When La4GaTe3 [No. 221] is calculated with r2SCAN+rVV10, the mean atomic volume is 33.1 Å³ per atom.
We ran r2SCAN on Zr3SnC [No. 221] and found that its mean atomic volume is 19.0 Å³ per atom.
We ran r2SCAN on Os2Al2Si [No. 129] and found that its mean atomic volume is 13.4 Å³ per atom.
We ran r2SCAN+rVV10 on K4Na4Tl3InAl4F24 [No. 111] and found that its mean atomic volume is 13.5 Å³ per atom.
We ran r2SCAN+rVV10 on Zn3WO6 [No. 121] and found that its mean atomic volume is 11.5 Å³ per atom.
When ordered Sn0.5Ge0.5Te [No. 160] is calculated with r2SCAN+rVV10, the mean atomic volume is 29.6 Å³ per atom.
We ran r2SCAN on Na2Sn2W3O12 [No. 199] and found that its mean atomic volume is 18.1 Å³ per atom.
We ran r2SCAN on Cr3Au2Si6 [Immm] and found that its mean atomic volume is 12.9 Å³ per atom.
When ZrMnFe [No. 74] is calculated with r2SCAN, the mean atomic volume is 15.3 Å³ per atom.
We ran optB86b-vdW on Li6Nb5WOF35 [No. 1] and found that its mean atomic volume is 12.3 Å³ per atom.
We ran r2SCAN+rVV10 on (NH4)2Cd(NH3)2(C2O4)Cl2 [No. 2] and found that its mean atomic volume is 12.2 Å³ per atom.
When NH4IO4 [I41/a] is calculated with HSE06+D3, the mean atomic volume is 11.1 Å³ per atom.
We ran r2SCAN+rVV10 on ordered MgW0.5Mo2.5S4 [No. 1] and found that its mean atomic volume is 17.5 Å³ per atom.
When Y24UMo3O48 [No. 148] is calculated with r2SCAN, the mean atomic volume is 13.6 Å³ per atom.
When ordered SnTe0.5Se0.5 [No. 160] is calculated with r2SCAN+rVV10, the mean atomic volume is 29.6 Å³ per atom.
We ran r2SCAN on RbTaO3 [P63/mmc] and found that its mean atomic volume is 14.8 Å³ per atom. Experimentally, RbTaO3 (C2/m) has a volume of 16.53 Å³/atom (diffraction).
We ran r2SCAN+rVV10 on Mg2RhAgSb2 [No. 122] and found that its mean atomic volume is 21.1 Å³ per atom.
We ran r2SCAN on FeAl2SiN4 [No. 31] and found that its mean atomic volume is 10.4 Å³ per atom.
When Co10As3 [No. 194] is calculated with r2SCAN, the mean atomic volume is 13.7 Å³ per atom.
We ran r2SCAN+U on K2CuNiO4 [No. 31] and found that its mean atomic volume is 17.2 Å³ per atom.
When Tl2SiSe3 [No. 2] is calculated with r2SCAN+rVV10, the mean atomic volume is 28.5 Å³ per atom.
When Zn30OTe24S5 [No. 8] is calculated with HSEsol, the mean atomic volume is 25.6 Å³ per atom.
When Sr3U2N6 [No. 12] is calculated with r2SCAN, the mean atomic volume is 17.3 Å³ per atom.
We ran r2SCAN on Ba2La5As3S4 [No. 139] and found that its mean atomic volume is 29.3 Å³ per atom.